Calculated properties

## PtIrSi2 (space group Pmn21), -1% biaxial strain in the (001) plane
PET-OMat-S (machine-learned potential) results
mean atomic volume: 14.7 A^3/atom

## Cr<sub>6</sub>GaPb (space group Pm-3)
PBE results
mean atomic volume: 13.5 A^3/atom

## normal spinel Mg<sub>2</sub>SnO<sub>4</sub>
LDA results
mean atomic volume: 11.0 A^3/atom

## Ti<sub>5</sub>Cr<sub>2</sub>N<sub>7</sub> (space group C2/m), C2/m order with 33% unlike pairs
SevenNet-0 (machine-learned potential) results
mean atomic volume: 9.5 A^3/atom

## omega-phase Ti, +1.6% biaxial strain in the (11-20) plane
PBEsol results
mean atomic volume: 16.8 A^3/atom
measured: unstrained Ti (P63/mmc): volume 17.64 Å³/atom (diffraction)

## Zr2N2S (space group Immm)
PBEsol results
mean atomic volume: 16.7 A^3/atom
measured: Zr2N2S (P-3m1): volume 14.43 Å³/atom (diffraction)

## γ-MgAgSb, +2.4% biaxial strain in the (001) plane
r2SCAN results
mean atomic volume: 23.3 A^3/atom
measured: unstrained MgAgSb (I-4c2): volume 22.27 Å³/atom (diffraction)

## NiCu<sub>2</sub>Zn (space group P4/mmm)
PW91 results
mean atomic volume: 12.1 A^3/atom
measured: volume 12.01 Å³/atom (diffraction)

## Si<sub>2</sub>CGe (space group P-4m2), -1% uniaxial strain along [100]
PBE results
mean atomic volume: 15.3 A^3/atom

## InBAsSb (space group R3m), at 3 GPa
PET-OMat-S (machine-learned potential) results
mean atomic volume: 20.8 A^3/atom

## BaPCl (space group Cc), -3% biaxial strain in the (001) plane
PBEsol results
mean atomic volume: 28.5 A^3/atom

## Na3LiBr4 (space group P-43m)
PW91 results
mean atomic volume: 33.8 A^3/atom

## WS<sub>3</sub> (space group Imma)
PBEsol results
mean atomic volume: 18.8 A^3/atom

## rock-salt BaSe
AM05 results
mean atomic volume: 35.9 A^3/atom
measured: volume 35.94 Å³/atom (diffraction)

## cubic Ag2O (space group Pn-3m)
PET-OMat-S (machine-learned potential) results
mean atomic volume: 18.6 A^3/atom
measured: volume 17.98 Å³/atom (diffraction)

## NiAl<sub>2</sub> (space group Immm)
LDA results
mean atomic volume: 12.8 A^3/atom

## Ag<sub>3</sub>Cu<sub>3</sub>Ga<sub>2</sub> (space group P-6m2)
PBEsol results
mean atomic volume: 14.4 A^3/atom

## CuSbC<sub>2</sub>O<sub>6</sub> (space group R-3)
PBEsol results
mean atomic volume: 11.1 A^3/atom

## KBi2 (space group Fd-3m)
r2SCAN results
mean atomic volume: 36.2 A^3/atom

## CoAsO<sub>3</sub> (space group R3c), +3% biaxial strain in the (0001) plane
MACE-MPA-0 (machine-learned potential) results
remark: doubtful: it relaxed to a cell whose proportions differ from the given one's by over 8%
mean atomic volume: 14.6 A^3/atom

## NbZr<sub>3</sub>Si<sub>2</sub>Ge<sub>2</sub> (space group Pm)
LAK results
mean atomic volume: 18.1 A^3/atom

## ordered Sn<sub>0.25</sub>Ge<sub>0.375</sub>Si<sub>0.375</sub> (space group Cm), +1.6% uniaxial strain along [001]
GFN1-xTB (tight binding) results
mean atomic volume: 25.1 A^3/atom

## NiAs-type FeTe, -1% uniaxial strain along [0001]
LDA results
remark: doubtful
mean atomic volume: 17.6 A^3/atom
measured: unstrained FeTe (P63/mmc): volume 17.67 Å³/atom (diffraction)

## HfGeSi4N8 (space group Pm), +2.25% uniaxial strain along [010]
PBEsol results
mean atomic volume: 11.9 A^3/atom

## YFe<sub>5</sub> (space group P6/mmm)
SevenNet-0 (machine-learned potential) results
mean atomic volume: 14.4 A^3/atom
measured: volume 13.90 Å³/atom (diffraction)

## A15 Ta<sub>3</sub>Si (space group Pm-3n)
r2SCAN results
mean atomic volume: 16.6 A^3/atom

## RbCdI<sub>3</sub> (space group P6<sub>3</sub>mc)
r2SCAN results
mean atomic volume: 42.8 A^3/atom

## AlB3Sb4 (space group Pmm2), at 1 GPa
PBE+D3(BJ) results
mean atomic volume: 21.1 A^3/atom

## HfZrN (space group Cmmm), -2% uniaxial strain along [010]
r2SCAN results
mean atomic volume: 15.6 A^3/atom

## Ta<sub>3</sub>AlC<sub>2</sub> MAX phase, -3% uniaxial strain along [0001]
LDA results
mean atomic volume: 12.7 A^3/atom
measured: unstrained Ta3AlC2 (P63/mmc): volume 13.32 Å³/atom (293 K, diffraction)

## gamma-MgH2 (space group Pbcn), started as Pbcn
PBEsol results
mean atomic volume: 9.8 A^3/atom
measured: MgH2 (P42/mnm): volume 10.27 Å³/atom (diffraction)

## NbNiSi (space group F-43m)
r2SCAN results
mean atomic volume: 15.0 A^3/atom